When CrSe2 (chromium diselenide) (I-42d, No. 122) is calculated with PBE, the ρ_calc is 4.20 g cm⁻³, the energy above the convex hull of competing phases is 283 meV per atom, the atomisation energy per atom is 3.32 eV atom⁻¹ and the N(E_F) is 0.49 per eV per atom.
We ran r2SCAN on KO3Ru (Cmcm, No. 63) and found that its ρ_calc is 4.67 g cm⁻³ and its atomisation energy per atom is 4.46 eV atom⁻¹.
We ran r²SCAN+U on Be2MgO8P2 (C2, No. 5) and found that its cell volume per atom is 10.3 A^3/atom.
In the lab, BiOBr (P4/nmm) shows an optical gap of 2.84 eV (Tauc plot). We ran HSEsol on BiOBr (bismuthyl bromide) (P213, No. 198) and found that its theoretical bandgap energy is 3.49 eV.
When ZnBe4O5 (P21) is calculated with HSE06, the theoretical E_g (direct) is 6.85 eV.
We ran HSE06 on Cl6Hg2NaRb (Pmn21, No. 31) and found that its theoretical bandgap energy is 3.43 eV.
When CaGe2Ni2 (I4/mmm, No. 139) is calculated with r²SCAN+rVV10, the total magnetic moment per atom is 0.00 μB/atom.
We ran PBE on KNi2S3 (R-3m) and found that its ρ_calc is 3.33 g cm⁻³, its energy above the convex hull of competing phases is 8 meV per atom and its atomisation energy per atom is 3.88 eV atom⁻¹.
Experiment gives AgPO3 (P21/c) a volume of 13.24 Å³/atom (293 K, diffraction). When AgPO3 (silver(I) metaphosphate) (P4122, No. 91) is calculated with PBE, the cell volume per atom is 25.8 A^3/atom.
We ran PBE on Ga2Li5 (R-3m, No. 166) and found that its ρ_calc is 2.62 g cm⁻³, its energy above the convex hull of competing phases is -2 meV per atom, its atomisation energy per atom is 2.16 eV atom⁻¹ and its N(E_F) is 0.33 per eV per atom.
When Rb2TlGaTe4 (C2/c) is calculated with r2SCAN, the E_f is -0.77 eV atom⁻¹.
When CoMgY2 (Pmn21, No. 31) is calculated with PBE, the ρ_calc is 4.44 g cm⁻³, the atomisation energy per atom is 3.78 eV atom⁻¹ and the N(E_F) is 1.02 per eV per atom.
We ran r²SCAN+rVV10 on CsIMnO6 (P312, No. 149) and found that its E_f is -1.29 eV atom⁻¹.
We ran PBE on CrLiP2S6 (P2/c, No. 13) and found that its theoretical E_g (direct) is 1.71 eV.
We ran HSE06 on HgCdAsI2 (P21/c) and found that its theoretical E_g (direct) is 1.81 eV.
We ran HSE06 on MgSe2Zn (I-42d, No. 122) and found that its total magnetic moment per atom is 0.00 μB/atom.